Calculated properties

Calculations on orthorhombic VMoP2 (No. 25) (1 + 1 superlattice) with r2SCAN+rVV10 yield an atomic volume of 13.8 A^3/atom.
With PBEsol, we obtain for triclinic Ag2InGaSeTe3 (No. 1) an atomic volume of 29.9 A^3/atom.
With rVV10, we obtain for trigonal Bi4Sb2S3 (No. 164) (+0.75% biaxial strain in the (0001) plane) an atomic volume of 29.9 A^3/atom.
Calculations on H5NF2 (Imm2) with rVV10 yield an atomic volume of 8.6 A^3/atom. Measurements on H5NF2 (Pmna) find a volume of 7.87 Å³/atom (diffraction).
With LDA, we obtain for orthorhombic InAlAsBi (No. 17) an atomic volume of 29.2 A^3/atom.
With PET-OMat-S (machine-learned potential), we obtain for tetragonal NbIr4 (No. 87) an atomic volume of 15.2 A^3/atom.
Calculations on rhombohedral Au3Cu2Sn (No. 155) with PET-OMat-S (machine-learned potential) yield an atomic volume of 18.8 A^3/atom.
Calculations on tetragonal Ba2Cu2CoO2S2 (No. 139) (at 6 GPa) with PBEsol yield an atomic volume of 15.4 A^3/atom.
With HSE12, we obtain for monoclinic Ti10CdIn (No. 12) an atomic volume of 17.7 A^3/atom.
Calculations on tetragonal aluminum arsenate (AlAsO4) (No. 109) with PET-OMat-S+D3(BJ) (machine-learned potential) yield an atomic volume of 9.2 A^3/atom. Experiment gives AlAsO4 (P3121) a volume of 13.61 Å³/atom (173 K, diffraction).
With BLYP+D3(BJ), we obtain for α-silver gallium oxide (-3% uniaxial strain along [1-100]) an atomic volume of 12.3 A^3/atom. In experiments on unstrained AgGaO2 (Pna21), the volume is 13.59 Å³/atom (293 K, diffraction).
Calculations on monoclinic AgAl3 (No. 15) with EAM (force field) yield an atomic volume of 16.7 A^3/atom.
Calculations on monoclinic In3Se2 (No. 12) with PBEsol yield an atomic volume of 26.0 A^3/atom.
With r2SCAN, we obtain for tetragonal HfV2N (No. 129) an atomic volume of 12.7 A^3/atom.
With WC, we obtain for monoclinic SrSnS2 (No. 6) an atomic volume of 25.7 A^3/atom.
Calculations on cubic PbWO3 (No. 221) with r2SCAN+rVV10 yield an atomic volume of 12.7 A^3/atom.
Calculations on tetragonal BaSe2S (No. 113) (-1% uniaxial strain along [100]) with PBEsol yield an atomic volume of 26.3 A^3/atom.
Calculations on MgZn2Se2Te (P3m1) with BEEF-vdW yield an atomic volume of 27.3 A^3/atom.
With optB88-vdW, we obtain for trigonal Ba2Al2Se5 (No. 164) an atomic volume of 31.5 A^3/atom.
With SevenNet-0 (machine-learned potential), we obtain for cubic Ca2AlTaO6 (No. 225) an atomic volume of 11.6 A^3/atom.
Calculations on tetragonal Sr2AuSb (No. 123) with TPSS yield an atomic volume of 30.7 A^3/atom.
With PBEsol, we obtain for tetragonal Y4Cu2LiAgC2 (No. 139) an atomic volume of 18.4 A^3/atom.
Calculations on orthorhombic GaInAsSb (No. 25) with r2SCAN yield an atomic volume of 28.7 A^3/atom.
With r2SCAN+rVV10, we obtain for monoclinic Ag2Al2SSe3 (No. 5) an atomic volume of 23.2 A^3/atom.
Calculations on TlSe-type InGaTe2 (No. 140) (at 4 GPa) with r2SCAN+rVV10 yield an atomic volume of 26.7 A^3/atom.
With PBEsol+D3(BJ), we obtain for SnSe2 (P63/mmc) an atomic volume of 23.1 A^3/atom. When SnSe2 (P-3m1) is measured, the volume is 25.64 Å³/atom (diffraction).
Calculations on tetragonal Mg2ZrIn (No. 123) with HSE06 yield an atomic volume of 22.4 A^3/atom.
With r2SCAN, we obtain for V2Ru (P4/mmm) an atomic volume of 13.2 A^3/atom.
With r2SCAN, we obtain for tetragonal IrIn6 (No. 123) (+3% biaxial strain in the (110) plane) an atomic volume of 24.7 A^3/atom.
With PET-OMat-S+D3(BJ) (machine-learned potential), we obtain for tetragonal ruthenium tetroxide (RuO4) (No. 121) (at 6 GPa) an atomic volume of 12.6 A^3/atom.
With r2SCANh, we obtain for NaCl-type tin selenide (remark: doubtful: the cell's symmetry or starting geometry may have kept it from a lower structure) an atomic volume of 27.0 A^3/atom. Measurements on it find a volume of 27.27 Å³/atom (diffraction).
Calculations on monoclinic Tl2BaCd2O4 (No. 12) with PBEsol yield an atomic volume of 19.5 A^3/atom.